PBE0@PBE gives C₃Sn (space group P4̄m2) ([001] axis strained uniaxially by +0.8%) a theoretical minimum direct band gap of 2.208 eV.

MACE-MPA-0 (machine-learned potential) gives CdO₃SnZn (space group Pmm2) a formation energy from the elements of -1.21 eV/atom.

Stillinger-Weber (force field) gives ZnTe (zinc telluride) ((001) plane strained biaxially by +2.4%) an E_strained − E_unstrained of 7.232 meV atom⁻¹ and a half-trace of the in-plane stress tensor (compression negative) of 1.732 GPa.

PET-MAD-S 1.6+D3(BJ) (machine-learned potential) gives chalcopyrite CdGeP2 (space group I-42d) (-0.75% uniaxial strain along [100]) an E_strained − E_unstrained of 0.270 meV atom⁻¹ and a longitudinal stress in uniaxial tension (+) or compression (−) of -0.491 GPa.

PBE gives 1T-rhodium ditelluride an a-axis length of 3.962 angstrom, a unit-cell edge length c of 5.471 angstrom, a D_calc of 7.993 g/cm3 and an avg. NN distance rNN of 2.666 angstrom. In experiments on it, a = 3.92, c = 5.41 Å (CdI2 type, high-temperature form) and the density is 8.26 g/cm³ (X-ray density).

LDA predicts that Ni₆Si₆Zr (space group P6/mmm) ([0001] axis strained uniaxially by +1.5%) has an average DOS within approximately ±0.4 eV of the Fermi level of 0.587 states/eV per atom.

PBE predicts that fct FePt has a D_calc of 14.89 g/cm3, an avg. NN distance rNN of 2.694 angstrom, an a-axis length of 2.727 angstrom, a unit-cell edge length c of 3.762 angstrom and a mean distance d_avg of the 12 nearest atoms from the Pt site of 2.705 angstrom. As measured, FePt (P4/mmm) has a = 2.719, c = 3.722 Å (CuAu type (L1_0), primitive tetragonal cell, c/a = 1.369). As measured, FePt (tetraferroplatinum, P4/mmm) has a density of 15.07 g/cm³.

PBE+D3(BJ) gives S₄SbTa (space group Cm) (pressurized to 1.5 GPa) a distance from Ta to its farthest first-shell neighbor of 2.497 angstrom and a ΔV/V of -4.061 %.

r²SCAN gives Li₂O₆SbTa (space group R3̄) a me* of 0.62 m_e.

PET-MAD-S 1.6 (machine-learned potential) predicts that an atomically thin sheet of Hf₂S₂Se₄Ta (ε_biax = +1.5% in plane) has an E_strained − E_unstrained of 4.686 meV atom⁻¹ and an average in-plane stress (tensile positive) of 1.259 N/m.

PBEsol gives O₈Ti₃V (space group Cm) ((001) plane strained biaxially by -3%) a highest spin moment of any atom of 0.584 Bohr magnetons, an E_strained − E_unstrained of 22.51 meV atom⁻¹ and a half-trace of the in-plane stress tensor (compression negative) of -9.853 GPa.

PBEsol predicts that GaMo₄S₄Se₄ (space group Cm) ([001] axis strained by -2.25%, remaining dimensions unchanged) (remark: doubtful) has an average DOS within approximately ±0.4 eV of the Fermi level of 0.324 states/eV per atom and a spin polarisation of the electronic states near the Fermi level of -13.99 %.

PBE gives 2H-aluminum phosphide a lowest zone-centre optic mode frequency (negative when imaginary) of 105.1 cm^-1.

SevenNet-l3i5 (machine-learned potential) gives CuNi2O3 (space group C2/m) (remark: without LO-TO splitting) a highest-frequency Γ mode without LO–TO splitting of 476 cm^-1.

r²SCAN predicts that AlGa₃O₆ (space group R3) ((0001) plane strained biaxially by -2%) has a theoretical minimum direct band gap of 4.164 eV. In the lab, Al0.5Ga1.5O3 (alloy, monoclinic beta, C2/m) shows a band gap of 5.15 eV (film, XPS energy loss onset).

r²SCAN gives AgIn (space group P3m1) ([0001] axis strained uniaxially by +0.8%) an average Fermi velocity of 9.910 10⁵ m/s, an E_strained − E_unstrained of 0.371 meV atom⁻¹ and a longitudinal stress in uniaxial tension (+) or compression (−) of 0.582 GPa.

PBE predicts that Li3Pb (space group Fm-3m) (on the lattice of Li3Ge) has a lowest zone-centre optic mode frequency (negative when imaginary) of 260.9 cm^-1.

PBEsol predicts that InGa3PAs3 (space group Pm) (-2.25% uniaxial strain along [010], other dimensions held) has an avg. NN distance rNN of 2.419 angstrom, a shortest center-to-vertex distance in the In coordination polyhedron of 2.512 angstrom and a distance from In to its farthest first-shell neighbor of 2.571 angstrom.

PBE gives ClNa₃O (space group Pm3̄m) ((001) plane strained biaxially by -1%) an E_strained − E_unstrained of 0.929 meV atom⁻¹ and a half-trace of the in-plane stress tensor (compression negative) of -0.803 GPa.

HSE06 gives TaVNb2O10 (space group Cm) (remark: doubtful: the cells may differ in a second way, such as a distortion that only some of them made, so their differences needn't come from the stated change) a theoretical energy gap of 2.49 eV.

PBE+D3(BJ) gives CHf₂S₂ (space group I4/mmm) a lowest zone-centre optic mode frequency (negative when imaginary) of 50.43 cm^-1.

PET-OMAD-S (machine-learned potential) predicts that Pb₄SSe₂Te (space group P3m1) has a shear modulus (VRH average) of 9.88 GPa, a Hill-averaged Young's modulus of 27.11 GPa, an elastic tensor component C11 of 52.37 GPa, an elastic tensor component C12 of 42.79 GPa, an elastic tensor component C13 of 12.69 GPa and an elastic tensor component C33 of 75.41 GPa.

vdW-DF-cx predicts that S₅Te₃W₄ (space group P3m1) ([11̄00] axis strained uniaxially by +1%) has an atomic volume of 20.3 Å3/atom.

SevenNet-l3i5 (machine-learned potential) predicts that GeO₆Si₂ (space group C222) ((010) plane strained biaxially by +3%) has an E_strained − E_unstrained of 14.65 meV atom⁻¹ and a half-trace of the in-plane stress tensor (compression negative) of 5.295 GPa.